Ta₂Ti₂GeSi (#99)
functional: SCAN
electronic density of states near the Fermi level (within about 0.2 eV): 0.529 states/eV per atom

HfSeH₂ (#107)
functional: GGA-PBEsol
remark: doubtful: the gap is so narrow that the bands may be inverted
CBM effective mass: 0.39 mₑ

B2 NiMn (Pm-3m), +1.5% uniaxial strain along [001]
functional: GGA-PBEsol
volume: 11.8 A^3/atom
experiment: unstrained NiMn (Pm-3m): volume = 13.23 Å³/atom (diffraction)

BaCa₅Sr₂Ta₄O₁₈ (#174)
functional: HSE
calculated energy gap: 6.00 eV